{"formula": "KLi2PS4", "sg": "I-42m", "case": "on the lattice of KLi2AsS4", "xc": "DD-RSH-CAM", "theoretical band gap [eV]": 4.76}
{"formula": "Zn2Pt4La", "sg": "I4/mmm, No. 139", "case": "on the lattice of LaNi4Zn2", "xc": "hybrid DFT (HSE06)", "theoretical band gap [eV]": 0.00}
{"formula": "LuMoO4Br", "sg": "P-1", "case": "+0.8% uniaxial strain along [001]", "xc": "DFT (r2SCAN)", "theoretical band gap [eV]": 2.30}
{"formula": "ScCo2Sn", "sg": "Fm-3m", "case": "+3% biaxial strain in the (001) plane, other dimensions held", "xc": "hybrid DFT (HSE06)", "theoretical band gap [eV]": 0.00}
{"formula": "hexagonal Mn3Sn", "sg": "P63/mmc", "xc": "SCAN", "theoretical band gap [eV]": 0.00, "observed": "band gap = 0 eV (a metal, no gap)"}
{"formula": "Al2Si2O7", "sg": "C2/m, No. 12", "xc": "r2SCAN+D3(BJ)", "theoretical band gap [eV]": 6.30}
{"formula": "Hf2OS", "sg": "P63/mmc, No. 194", "xc": "revTPSS", "theoretical band gap [eV]": 0.00}
{"formula": "CdBeO2", "sg": "I-42d, No. 122", "case": "at 12 GPa", "xc": "GW (G0W0@r2SCAN)", "theoretical band gap [eV]": 3.34}
{"formula": "Cu2InGaTe4", "sg": "I-4", "case": "+2.25% biaxial strain in the (110) plane", "xc": "PBE0", "theoretical band gap [eV]": 1.45, "observed": "Cu2InGaTe4 (alloy, I-42d): band gap = 1.27 eV (film, optical absorption)"}
{"formula": "stannite-type ZnCu2SiTe4", "case": "-1.2% biaxial strain in the (100) plane", "xc": "DFT (r2SCAN)", "theoretical band gap [eV]": 0.47, "observed": "unstrained ZnCu2SiTe4 (stannite, I-42m): band gap = 1.47 eV (300 K, direct)"}
{"formula": "RuCo3Mo4W2", "sg": "Amm2, No. 38", "xc": "DFT (PBEsol)", "remark": "doubtful", "theoretical band gap [eV]": 0.00}
{"formula": "ordered In0.25Ga0.5Al0.25Sb", "sg": "I-4, No. 82", "case": "+2% uniaxial strain along [110]", "xc": "hybrid DFT (HSE06)", "theoretical band gap [eV]": 0.85}
{"formula": "AlZr2C", "sg": "R3m, No. 160", "case": "on the lattice of Ti2AlC", "xc": "DFT (PBEsol)", "theoretical band gap [eV]": 0.00}
{"formula": "Au3MgB", "sg": "Pm-3m, No. 221", "xc": "DFT-LDA", "theoretical band gap [eV]": 0.00}
{"formula": "Ca2Cu4SeS3", "sg": "Cm", "xc": "r2SCAN-L", "theoretical band gap [eV]": 1.22}
{"formula": "AgBSe2", "sg": "I-42d, No. 122", "xc": "DFT-LDA", "theoretical band gap [eV]": 1.50}
{"formula": "SnC", "sg": "R3m", "xc": "rev-vdW-DF2", "theoretical band gap [eV]": 0.76}
{"formula": "AgCs3Br2", "sg": "I4/mmm, No. 139", "xc": "DFT-LDA", "theoretical band gap [eV]": 1.65}
{"formula": "SrSnO3", "sg": "Imma", "xc": "AM05", "theoretical band gap [eV]": 1.91, "observed": "SrSnO3 (Pnma): band gap = 4.1 eV"}
{"formula": "InTi5", "sg": "P-62m, No. 189", "case": "+0.5% biaxial strain in the (0001) plane", "xc": "hybrid DFT (HSE06)", "theoretical band gap [eV]": 0.00}
{"formula": "SnCoCuAu", "sg": "P3m1, No. 156", "case": "at 5 GPa", "xc": "HSEsol", "theoretical band gap [eV]": 0.00}
{"formula": "NiAs-type PdTe", "case": "-2.25% uniaxial strain along [0001], other dimensions held", "xc": "r2SCAN+SOC", "theoretical band gap [eV]": 0.00, "observed": "unstrained PdTe (NiAs type, P63/mmc): band gap = 0 eV (a metal, no gap)"}
{"formula": "monoclinic V2MnO6", "xc": "evGW0@r2SCAN", "theoretical band gap [eV]": 2.11, "observed": "band gap = 1.31 eV (powder, diffuse reflectance)"}
{"formula": "VTlK2Se4", "sg": "I-42m, No. 121", "case": "+1% uniaxial strain along [001]", "xc": "AM05", "theoretical band gap [eV]": 1.24}
{"formula": "IrCr3Zr2", "sg": "R-3m, No. 166", "xc": "DFT (r2SCAN)", "theoretical band gap [eV]": 0.00}
{"formula": "CdPbBaO2Br2", "sg": "Cm, No. 8", "xc": "DFT (PBEsol)", "theoretical band gap [eV]": 2.68}
{"formula": "Ga2NiZr6", "sg": "P-62m, No. 189", "xc": "DFT (PBEsol)", "theoretical band gap [eV]": 0.00}
{"formula": "Mn3Al2Nb", "sg": "P4/mmm, No. 123", "case": "on the lattice of HfAl2Mn3", "xc": "rMS-RPBEl", "theoretical band gap [eV]": 0.00}
{"formula": "CuNa2RbO2", "sg": "Pnnm, No. 58", "xc": "r2SCAN0", "theoretical band gap [eV]": 4.22}
{"formula": "WYMgSrO6", "sg": "Cm, No. 8", "case": "on the lattice of CaMgYWO6", "xc": "DFT (PBEsol)", "theoretical band gap [eV]": 0.00}
{"formula": "ZnSn2PbS4", "sg": "Cm, No. 8", "case": "+3% biaxial strain in the (100) plane", "xc": "hybrid DFT (HSE06)", "theoretical band gap [eV]": 1.86}
{"formula": "ceria (CeO2)", "sg": "Fm-3m", "case": "+1.5% uniaxial strain along [001]", "xc": "hybrid DFT (HSE06)", "theoretical band gap [eV]": 3.45, "observed": "unstrained CeO2 (Fm-3m): optical gap = 3.25 eV (from O 2p to Ce 4f states, at an unstated temperature, by diffuse reflectance)"}